Calculated properties

ZrTiV3Co in R3m
functional: HSE03
V/N: 15 Å^3/atom

rhombohedral BaSrIrMg in R3m, (0001) in-plane biaxial strain of -2.4%
functional: DFT (PBEsol)
density of states within about 0.2 eV of the Fermi energy: 0.799 states/eV per atom
E(ε) − E(0): 11.06 meV atom⁻¹
average of the two in-plane principal stresses (tension taken as positive): -2.123 GPa

Pt3Ni4Ge4 in P3m1, +2.4% uniaxial strain along [0001], other dimensions held
functional: DFT (PBEsol)
density of states within about 0.4 eV of the Fermi energy: 0.465 states/eV per atom
E(ε) − E(0): 3.896 meV atom⁻¹
σ_uniaxial (tensile > 0): 3.841 GPa

monoclinic MnV5B8 in C2
functional: rVV10
net spin moment: 0.1 μB per atom

rhombohedral CaZnGe2O6 in R-3
functional: DFT (PBEsol)
V/N: 12 Å^3/atom
lab value: CaZnGe2O6 (C2/c): volume = 12.01 Å³/atom (298 K, diffraction)

monoclinic Cd3SbCl3 in Pm
functional: DFT (PBEsol)
remark: without LO-TO splitting
highest Γ-point phonon frequency: 245 1/cm

UIr2Si2 in I4/mmm
functional: MACE-MPA-0 (machine-learned potential)
V/N: 16 Å^3/atom
lab value: UIr2Si2 (P4/nmm): volume = 16.25 Å³/atom (diffraction)

NaHO in P4/nmm
functional: rev-vdW-DF2
V/N: 11 Å^3/atom
lab value: NaHO (P21/m): volume = 10.98 Å³/atom (diffraction)

monoclinic Ga2AlP3 in Cm, P = 1 GPa
functional: PBEsol+D3
V/N: 20 Å^3/atom

orthorhombic CaRhFeAsP in Imm2, sheared by +0.75% between the [010] and [001] axes
functional: mBEEF
density of states within about 0.2 eV of the Fermi energy: 0.378 states/eV per atom
E(ε) − E(0): 0.093 meV atom⁻¹
shear stress σ_s: 0.250 GPa

monoclinic SnGe4Si7 in Cm, (010) in-plane biaxial strain of -3%
functional: DFT (r2SCAN)
E(ε) − E(0): 25.43 meV atom⁻¹
average of the two in-plane principal stresses (tension taken as positive): -6.224 GPa

trigonal CaYLi2Sn2 in P-3m1
functional: hybrid DFT (HSE06)
V/N: 24 Å^3/atom

rhombohedral PbZnSSe in R3m, P = 1 GPa
functional: rev-vdW-DF2
CBM effective mass: 0.59 m_0

monoclinic C5H12N2S in P21/c, P = 0.5 GPa
functional: HSE06+D3(BJ)
remark: doubtful: the cell isn't fully relaxed; without LO-TO splitting
highest Γ-point phonon frequency: 3412 1/cm

Pd15AgSn4 in P4/mmm
functional: DFT (r2SCAN)
density of states within about 0.4 eV of the Fermi energy: 0.589 states/eV per atom
G_Hill: 46.74 GPa
VRH-averaged elastic modulus E: 128.1 GPa
elastic constant C11: 199.6 GPa
elastic constant C12: 148.6 GPa
elastic constant C13: 144.2 GPa

orthorhombic tungsten(VI) oxide in Pbcn, P = 12 GPa
functional: DFT (PBEsol)
calculated min. direct gap: 1.636 eV
lab value: WO3 (P21/c) at ambient pressure: smallest direct gap = 3.5 eV (direct optical gap, photoelectrochemical)

trigonal Hg3Mg3SSe5 in P3m1
functional: AM05
remark: doubtful: it includes the strain energy of another functional's geometry
E_form: -0.7 eV atom⁻¹

LuCo2Ga2 in I4/mmm
functional: HSE12
calculated energy band gap: 0.0 eV

cubic MgScIr4 in F-43m
functional: DFT (PBEsol)
remark: without LO-TO splitting
highest Γ-point phonon frequency: 272 1/cm

tetragonal Ru2CoNiAl4 in P4mm
functional: PBEsol+DMFT
maximum PM-phase persistent d-shell moment: 0.175 μ_B
largest unscreened (instantaneous) d-shell local moment: 1.369 μ_B
QP mass enhancement: 1.222

full-Heusler VCo2Si
functional: hybrid DFT (HSE06)
calculated energy band gap: 0.0 eV

SrTa2O6 in P-31m, +1.2% biaxial strain in the (10-10) plane
functional: MS0
remark: doubtful
hole effective mass (harmonic mean over directions): 5.052 m_0

tetragonal Cs2BaCdAs2 in I4mm
functional: DFT (r2SCAN)
total-energy difference E − E(ordered P-4m2): 9.144 meV atom⁻¹

tetragonal WTa5Al2 in P-4m2
functional: HISS
calculated energy band gap: 0.0 eV

rhombohedral potassium hydrogen difluoride in R-3m
functional: SevenNet-0 (machine-learned potential)
elastic constant C44: 2.12 GPa
Poisson's ratio ν_H in the Hill approximation: 0.402
polycrystalline P-wave velocity: 3.588 km/s
v_t (polycrystal): 1.455 km/s
Debye temperature from elastic wave velocities: 187.6 K

orthorhombic BaPdSn2 in Cmcm
functional: hybrid DFT (HSE06)
calculated energy band gap: 0.0 eV

MgPb2ZnSe4 in I-4
functional: PET-OMat-S (machine-learned potential)
elastic constant C11: 49.69 GPa
elastic constant C12: 36.52 GPa
elastic constant C13: 33.35 GPa
elastic constant C33: 39.55 GPa
elastic constant C44: 6.11 GPa

In2Al5P6As in R3m, +0.75% biaxial strain in the (11-20) plane
functional: PET-OMAD-S (machine-learned potential)
E(ε) − E(0): 1.097 meV atom⁻¹
average of the two in-plane principal stresses (tension taken as positive): 1.072 GPa

orthorhombic Sc5Sb4Se in Immm
functional: DFT (r2SCAN)
V/N: 25 Å^3/atom

triclinic CaCdGe2As4 in P1
functional: hybrid DFT (HSE06)
CBM effective mass: 0.12 m_0

tetragonal CrZn3 in I4/mmm
functional: DFT (PBEsol)
V/N: 13 Å^3/atom

tetragonal CoPt2Ni3Si6 in P4mm
functional: SG4
density of states within about 0.4 eV of the Fermi energy: 0.298 states/eV per atom